DFT results

Within PW91, a HfNiSi(110) slab (space group F-43m, No. 216) (8.1 Å film) is found to have an ionization energy of 3.62 eV. HfTi2N3 (space group P-3m1, No. 164) was studied in PBEsol, where its density of states within about 0.4 eV of the Fermi level equals 0.357 states/eV per atom. VSSe (space group P3m1, No. 156) was studied in PBE+D3(BJ), where its lattice constant a equals 3.221 Å, its lattice constant c equals 5.779 Å, its density equals 5.180 g/cm³, its mean distance to the nearest neighbour equals 2.381 Å and its mean spacing of the layers equals 5.779 Å. A neutral Sb vacancy defect (next to 1 Al and 3 B) in BAlSb2 (space group R3m, No. 160) (28-atom cell) was studied in r2SCAN, where its density of states within about 0.4 eV of the Fermi level equals 0.184 states/eV per atom. Within HSE06@PBE, ordered InBr0.5Cl0.5 (space group Pm, No. 6) is found to have a calculated band gap of 1.52 eV. The (100) surface of HfZr5N6 (space group C2/m) (13.8 Å film) was studied in r2SCAN, where its work function equals 2.06 eV. a BaCuF4(010) slab (space group Cmc2_1, No. 36) (7.1 Å film) was studied in PBEsol, where its mean distance to the nearest neighbour equals 2.089 Å, its distance between the film's outermost nuclei equals 5.267 Å and its shortest distance between two atoms equals 1.914 Å. Measurements on bulk YN (Fm-3m) find a band gap of 1.5 eV. The (001) surface of rock-salt YN (space group Fm-3m) (12.3 Å film) was studied in PBEsol, where its calculated band gap equals 0.15 eV. Within PBE, a RuNiAl2(110) slab (space group P4/mmm, No. 123) (10.5 Å film) is found to have a density of states within about 0.2 eV of the Fermi level of 0.534 states/eV per atom. Sb substituting for Si (site 1 of 2) in MgZnSi2O6 (space group R3) (1 in 8) was studied in PBEsol, where its net spin moment of the cell equals 0.926 μB and its largest spin moment on one atom equals 0.134 μB. The (11-20) surface of Co3Ge2 (space group P-6m2) (3.9 Å film) was studied in SevenNet-0 (machine-learned potential), where its surface energy equals 1.13 J/m2. In experiments on CrBr3 (R-3), the ordered moment is 2.74 μB (rhombohedral layered, for Cr, 6 K, neutron powder diffraction). rhombohedral chromic bromide was studied in LDA, where its largest spin moment on one atom equals 2.993 μB. A freestanding sheet of ordered W0.5Mo0.5Te2 (space group Pmn2_1, No. 31) (1 layer) was studied in r²SCAN+D3(BJ), where its calculated band gap equals 0.00 eV. Within r2SCAN, a neutral O interstitial in PbSiGe2 (space group P-4m2) (32-atom cell) is found to have a density of states within about 0.4 eV of the Fermi level of 0.068 states/eV per atom. The (010) surface of orthorhombic NiGe (space group Pnma) (5.1 Å film) was studied in PBE, where its density of states within about 0.2 eV of the Fermi level equals 0.469 states/eV per atom. A freestanding sheet of BiSbS3 (space group R3m, No. 160) (2 layers) was studied in GLLB-SC, where its calculated band gap equals 1.24 eV. Within PBEsol, a PdCuSn2(010) slab (space group Pnnm, No. 58) (14.1 Å film) (remark: doubtful) is found to have a density of states within about 0.2 eV of the Fermi level of 0.482 states/eV per atom. Ti-site Hf (site 1 of 2) in Ti3TaSi8 (space group Cm, No. 8) (1 in 6) was studied in r2SCAN, where its density of states within about 0.4 eV of the Fermi level equals 0.306 states/eV per atom. Within PBEsol, an ordered Hf0.5Ti0.5O2(010) slab (space group P2_12_12, No. 18) (7.6 Å film) is found to have a mean distance to the nearest neighbour of 1.908 Å, a distance between the film's outermost nuclei of 6.662 Å and a shortest distance between two atoms of 1.801 Å. a B2 LuAu(110) slab (15.0 Å film) was studied in PBE, where its work function equals 3.59 eV. As measured, Ga0.25Al0.75As (alloy, F-43m) has a band gap of 2.0 eV (300 K, indirect, Schottky barrier photoresponse). Within PBEsol, ordered Ga0.25Al0.75As (space group Amm2, No. 38) is found to have a calculated band gap of 1.06 eV. Within PBEsol, CSi3 (space group R3m) is found to have a volume of 14.2 Å³/atom. A neutral N vacancy (next to 4 Ti and 2 Zr) in ZrTi3N4 (space group Cmmm) (32-atom cell, from the pure elements) was studied in SevenNet-0 (machine-learned potential), where its defect formation energy equals 2.72 eV. Within PET-OMAD-S (machine-learned potential), ordered Sr0.75Ca0.25Pb3 (space group Im-3m, No. 229) is found to have a shear modulus (Hill average) of 15.66 GPa, a Young's modulus (Hill average) of 41.29 GPa, a highest zone-centre vibration of the computed cell of 135.4 cm⁻¹, a Poisson's ratio (Hill average) of 0.319, a longitudinal speed of sound in a polycrystal of 2.463 km/s and a transverse speed of sound in a polycrystal of 1.271 km/s. NbMoSSe3 (space group P3m1, No. 156) was studied in r²SCAN+rVV10, where its lattice constant a equals 3.353 Å and its lattice constant c equals 25.61 Å. Within r2SCAN, a neutral Ta vacancy defect (site 1 of 2) in ordered Ta0.75Nb0.25C (space group Cmmm, No. 65) (32-atom cell) is found to have a density of states within about 0.4 eV of the Fermi level of 0.291 states/eV per atom. Within r2SCAN, GaB2N3 (space group Imm2) is found to have a calculated smallest direct gap of 3.691 eV. Experiment gives InSb (F-43m) an electron affinity of 4.59 eV (300 K). Within LDA, a wurtzite indium monoantimonide(11-20) slab (space group P6_3mc, No. 186) (9.1 Å film) is found to have an electron affinity of 3.99 eV. an ordered Si0.5Ge0.5(010) slab (space group Pmm2, No. 25) (5.9 Å film, hydrogen-capped) was studied in LDA, where its surface energy relative to the bulk and H2 molecules equals 0.059 J/m². Within PBE, the (100) surface of CaN2 (space group I4/mmm) (7.2 Å film) is found to have a work function of 2.51 eV. Within r2SCAN, a lanthanum(III) hydride(110) slab (space group Fm-3m, No. 225) (9.7 Å film) is found to have an ionization energy of 2.54 eV. Within BLYP, tetragonal tungsten silicide (space group I4/mmm, No. 139) is found to have a density of states within about 0.2 eV of the Fermi level of 0.081 states/eV per atom.